Simulation summary

formula & space group & system & theory & remark & result & measured \\
\hline
LiAg₄Cu & Amm2 & - & LDA & doubtful: it includes the strain energy of another functional's geometry & E_form 0.00 eV per atom & - \\
(101̄1) Fe₂CoNi₂ surface & R3̄m & 8.5 Å film & PBEsol & doubtful: the cells may differ in a second way, such as a distortion that only some of them made, so their differences needn't come from the stated change & work function φ 4.74 eV & - \\
Li2AgMnCl6 & P1 & neutral Mn-on-Li antisite (site 2 of 2), 30-atom cell & r2SCAN+rVV10 & - & total spin moment ms of the cell 18 Bohr magnetons; maximum site-projected spin moment 4.524 Bohr magnetons & - \\
(100) BeHg₃Te₄ surface & I4̄2m & 15.7 Å film & HSE06 & doubtful: the cells may differ in a second way, such as a distortion that only some of them made, so their differences needn't come from the stated change & ionization energy 5.38 eV & - \\
Ta₈Mo & I4/mmm & - & PBEsol & - & lowest Γ-point phonon frequency excluding acoustic modes (imaginary reported as negative) 82.74 cm^-1 & - \\
(100) TaCo₄Ga₃ surface & I4/mmm & 6.1 Å film & PBEsol & - & density of states within about 0.2 eV of the Fermi energy 0.641 states/eV per atom; maximum site-projected spin moment 0.000 Bohr magnetons & - \\
ZnO₂ & Pa3̄ & - & TM & - & theoretical VBM–CBM gap 2.45 eV & ZnO2 (Pa-3): band gap = 4.6 eV (nanostructure, optical absorption) \\
Na₂MoCl₂F₄ & C2/m & - & PBEsol & - & E_form -2.21 eV per atom & - \\
(001) InNbO₄ surface & P2/c & 7.7 Å film & r2SCAN & doubtful: it includes the strain energy of another functional's geometry & specific surface energy 1.43 J/m^2 & - \\
TaWN & P4/nmm & Sb substitutional on Ta, 1 in 8 & LDA & doubtful: it includes the strain energy of another functional's geometry & substitutional energy 5.23 eV & - \\
glaserite-type Rb₃NaRu₂O₈ & - & neutral Rb self-interstitial, 28-atom cell & r2SCAN+rVV10 & - & total spin moment ms of the cell 7 Bohr magnetons; maximum site-projected spin moment 0.889 Bohr magnetons & - \\
TiWB2 & Amm2 & (110) surface, 6.6 Å film & r2SCAN & - & density of states within about 0.2 eV of the Fermi energy 0.376 states/eV per atom & - \\
MgAs₃P & Pc & - & r2SCAN+rVV10 & doubtful: it includes the strain energy of another functional's geometry & E_form -0.30 eV per atom & - \\
(101̄0) Ti₃Nb₃GeSi₂ surface & P6̄2m & 5.9 Å film & r2SCAN+D3(BJ) & - & specific surface energy 3.13 J/m^2 & - \\
1T-SiTe₂ & P3̄m1 & Ru substitutional on Si, 1 in 9 & r2SCAN+rVV10 & doubtful: two programs disagree under rev-vdW-DF2 & substitutional energy -1.16 eV & - \\
Ge2SSe & Cm & - & PBEsol & - & a-axis length 6.650 Å; b lattice parameter 3.841 Å; cell parameter along the c axis 25.93 Å & - \\
ScAl₂N₃ & P6̄m2 & neutral Al vacancy defect (site 3 of 3), 48-atom cell & MS-PBEl & doubtful: the moment doesn't fit the electron count, so bands are partly filled on this k-mesh & total spin moment ms of the cell 2.376 Bohr magnetons; maximum site-projected spin moment 0.411 Bohr magnetons & - \\
VB₂ & - & (101̄1) surface slab, about 8 Å thick & rVV10 & - & work function φ 4.82 eV & - \\
W₂S₃Se & Pc & two-dimensional (2D) nanosheet, 1 layer & HSE06+D3 & - & cleaving energy 0.36 J/m^2 & - \\
La6CO5 & C2/m & - & HSE06 & doubtful: it includes the strain energy of another functional's geometry & E_form -2.47 eV per atom & - \\
(100) BaMnRhP₂ surface & I4̄m2 & 3.9 Å film & PBEsol+DMFT & - & theoretical VBM–CBM gap 0.00 eV & - \\
(001) Sb₄Se₃Te₃ surface & Immm & 10.8 Å film & HSEsol & doubtful & work function φ 4.46 eV & - \\
NiAu₄Zn₃ & P4/mmm & neutral Au vacancy defect (next to 6 Au, 4 Ni and 4 Zn), 32-atom cell, from the pure elements & r2SCAN & - & defect formation energy 1.00 eV & - \\
(110) Fr₃Bi surface & Fm3̄m & 6.6 Å film & r2SCAN & - & electron affinity 1.82 eV & - \\